| Compound | Symmetry | System | Method | Remark | Result | observed |
|---|---|---|---|---|---|---|
| Cs2AgInCl6 double perovskite | - | - | r²SCAN | - | density ρ 4.013 g/cm³; average nearest-neighbor distance 2.792 Å; a-axis length 10.51 Å; mean distance between the indium site and the 6 closest atoms 2.539 Å | a = 10.47 Å (cubic double perovskite (elpasolite), 300 K, powder XRD) |
| CdThBr6 | C2/m | - | r2SCAN+rVV10 | doubtful: it includes the strain energy of another functional's geometry | formation energy from the elements -1.79 eV/atom | - |
| ZnSiO3 | P-1 | - | r²SCAN | without LO-TO splitting | maximum zone-center phonon frequency (no LO-TO splitting) 971 cm^-1 | - |
| ordered Zr2Si0.5Ge0.5 | Imma | - | PET-OMat-S (machine-learned potential) | - | isotropic shear modulus μ (Hill approximation) 41.92 GPa; Young's modulus E in the Hill approximation 111.7 GPa; VRH Poisson's ratio 0.332; longitudinal sound velocity vl (polycrystalline) 5.091 km s⁻¹; transverse acoustic velocity vT in polycrystalline form 2.551 km s⁻¹; Debye temperature from elastic constants 313.8 K | - |
| ordered BeSe0.4Te0.6 | I-4m2 | external pressure of 6 GPa | r²SCAN | - | lowest zone-center optical phonon frequency (negative if imaginary) 73.10 cm^-1; lattice thermal conductivity (κxx + κyy + κzz)/3 at room temperature 51.65 W/m·K; lattice thermal conductivity perpendicular to the c axis at room temperature 60.96 W/m·K; mean κ_lat of the monoisotopic crystal at room temperature 79.12 W/m·K | - |
| InGa2Al3P6 (indium gallium aluminum phosphide) | P3m1 | - | PET-OMat-S (machine-learned potential) | without LO-TO splitting | maximum zone-center phonon frequency (no LO-TO splitting) 450 cm^-1 | - |
| CuCd2AlS4 | I-4 | on the lattice of CuHg2AlS4 | r²SCAN | without LO-TO splitting | maximum zone-center phonon frequency (no LO-TO splitting) 427 cm^-1 | - |
| Ag2MgGeS2Se2 | Fmm2 | - | HSE06 | - | theoretical bandgap 1.47 eV | - |
| rock-salt TiN | Fm-3m | +2.4% biaxial strain in the (111) plane, other dimensions held | WC | - | N(E) within ~0.2 eV of EF 0.447 states/eV per atom; avg. Fermi velocity vF 6.682 10⁵ m/s | - |
| Lu-Ti-Ga compound LuTi2Ga4 | I4/mmm | - | HSE06 | - | N(E) within ~0.4 eV of EF 0.514 states/eV per atom | - |
| Ba2SrW2O9 (barium strontium tungsten oxide) | R-3m | +3.38% [1-100]/[0001] shear strain | HSE06 | - | theoretical direct band gap 4.136 eV | - |
| Ti-Cu-Al compound Ti2CuAl3 | Pm | - | HSE06 | - | incompressibility 118 GPa | - |